Calculated properties

According to PET-OMAD-S (machine-learned potential), NaCl has a V/N of 22.1 Å³/atom. When it is measured, the volume is 22.43 Å³/atom (diffraction).

At the PET-OMat-S (machine-learned potential) level, rhombohedral YSc2Ga2N5 (R3m) shows a lowest q = 0 optical phonon frequency ν_opt (minus sign if imaginary) of 62.09 cm-1.

According to GGA-PBE, tetragonal TaAs (I41md) has an elastic tensor component C44 of 83.15 GPa, a polycrystalline Poisson's ratio ν (Hill average) of 0.282, a longitudinal wave velocity of the polycrystalline aggregate of 4.957 km/s, a speed of sound (shear waves, polycrystal) of 2.729 km/s and a Debye temperature derived from elastic moduli of 347.8 K.

At the GGA-PBEsol level, zinc-blende SnC (F-43m) shows a bulk modulus B0 of 135 GPa.

According to AM05, w-BN (P63mc) has a calculated minimum direct energy gap of 8.185 eV. As measured, BN (hexagonal (layered), P63/mmc) has a smallest direct gap of 6.42 eV (film, 300 K, photocurrent excitation spectroscopy).

At the GGA-PBEsol level, CuPt-ordered InGaAs2 (remark: doubtful: differences from other cells or methods may come from unequal k-meshes, smearings or other settings) shows a total energy with respect to the P3m1 structure of -13.10 meV/atom.

At the PET-OMat-S (machine-learned potential) level, ilmenite-type MnSnO3 (R-3) (+3% biaxial strain in the (0001) plane) shows a V/N of 13.0 Å³/atom. As measured, unstrained MnSnO3 (R-3) has a volume of 12.02 Å³/atom (diffraction).

According to GGA-PBEsol, trigonal ZnS (P3m1) ((0001) in-plane biaxial strain of -2%) has an E_strain of 8.304 meV/atom and an average of the two in-plane principal stresses (tension taken as positive) of -3.321 GPa.

According to GGA-PBEsol, orthorhombic HfVO4 (Pmc21) ([001] axis strained uniaxially by +1%) (remark: doubtful: it includes the strain energy of another functional's geometry) has an E_strain of -0.391 meV/atom.

According to GGA-PBEsol, rhombohedral Li4NCl (R-3m) ((0001) in-plane biaxial strain of -2%) has an ε(0) of 9.0.

At the r²SCAN+rVV10 level, monoclinic MgZn3O4 (Cm) (remark: doubtful: it includes the strain energy of another functional's geometry) shows a configurational energy (Cc ordering taken as zero) of -0.520 meV/atom.

At the PET-OMat-S (machine-learned potential) level, a 2D slab of P (-0.8% uniaxial strain along the shortest lattice vector) shows a lowest q = 0 optical phonon frequency ν_opt (minus sign if imaginary) of 128.3 cm-1.